rhombohedral ordered Mg0.5Zn0.5SiO3 (R3) by LDA -> C13 100.4 GPa, C33 352.9 GPa, C44 73.00 GPa, Poisson's ratio (Voigt–Reuss–Hill average) 0.286, longitudinal wave velocity of the polycrystalline aggregate 8.904 km/s, transverse elastic wave velocity in the polycrystal 4.878 km/s
orthorhombic ordered Sn0.25Ge0.75O2 (Cmmm) by PBEsol -> hole eff. mass (directional harmonic avg.) 1.343 m_e
2H-WSe2 (P63/mmc), +3.6% biaxial strain in the (0001) plane, other dimensions held by optB88-vdW -> strain energy 35.29 meV atom⁻¹, direction-averaged in-plane stress σip (positive for tension) 6.864 GPa
tetragonal VGeSi (I4mm) by LDA (remark: doubtful: it includes the strain energy of another functional's geometry) -> ΔEf -0.31 eV per atom
CoPtAl2 (Fm-3m) by MACE-MPA-0 (machine-learned potential) -> atomic volume 13.1 Å³/atom
LiAgSb2O6 (R32) by MACE-MPA-0 (machine-learned potential) -> lowest ω_opt(Γ) (< 0 if imaginary) -173.5 cm-1
tetragonal Os2Si3 (P-4c2) by r2SCAN+rVV10 (remark: doubtful: it includes the strain energy of another functional's geometry) -> ΔEf -0.43 eV per atom [expt.: Os2Si3 (Pbcn): formation enthalpy -49.5 kcal/mol (298 K)]
orthorhombic NaLuTi2O6 (Amm2) by PBE -> hole eff. mass (directional harmonic avg.) 1.580 m_e
rhombohedral KO3I (R3m) by PBE -> atomic volume 18.8 Å³/atom [expt.: KO3I (P1): volume 17.78 Å³/atom (diffraction)]
trigonal Ga2CO (P3m1) by PBE -> lattice parameter a 3.336 angstrom, unit-cell edge length c 5.310 angstrom, crystallographic density Dx 5.432 g cm⁻³, avg. NN distance rNN 1.990 angstrom
Pb2HfTiO6 (Pmm2) by PBEsol -> atomic volume 13.4 Å³/atom
orthorhombic TiTaO4 (Cmmm), -1% uniaxial strain along [010] by PBE -> magnetic moment per atom 0.12 μB/atom